Simulation summary

| Crystal | Symmetry | Method | Mean atomic volume [Å³/atom] | expt. |
|---|---|---|---|---|
| hexagonal LaP | P6₃/mmc, #194 | HSE06 | 28.5 | LaP (Fm-3m): volume 27.34 Å³/atom (diffraction) |
| trigonal In₄CdAs₄Te | P3̄m1, #164 | r2SCAN+rVV10 | 29.1 | - |
| orthorhombic In₂AuPdRh | Amm2, #38 | r2SCAN+rVV10 | 16.9 | - |
| orthorhombic AgNa₂Sb | Cmcm, #63 | r2SCAN+rVV10 | 25.5 | volume 26.50 Å³/atom (diffraction) |
| rhombohedral NbCuO₃ | R3̄, #148 | r²SCAN | 11.4 | NbCuO3 (C2/m): volume 13.54 Å³/atom (diffraction) |
| tetragonal Zn₂CoZr | I4/mmm, #139 | r²SCAN | 14.9 | - |
| tetragonal ZnBeFe₁₄ | P4/mmm, #123 | r²SCAN | 11.6 | - |
| triclinic Hf₂₃PaScSi₇O₆₄ | P1, #1 | r²SCAN | 10.7 | - |